Calculated properties

Task: estimate the EAM (force field) result for WMo4Ta (Amm2).
Answer: bulk elastic modulus 266 GPa

Task: estimate the GGA-PBEsol result for lithium niobate-type TiMgO3.
Answer: bulk elastic modulus 173 GPa
In experiments on TiMgO3 (R-3), the bulk modulus is 161 GPa (single crystal, high-pressure single-crystal X-ray diffraction).

Task: estimate the SevenNet-0 (machine-learned potential) result for Sc4B2SbTe (P-6m2).
Answer: bulk elastic modulus 70 GPa

Q: What does SevenNet-0 (machine-learned potential) give for Sc3YGe4 (Cm)?
A: The bulk elastic modulus is 87 GPa.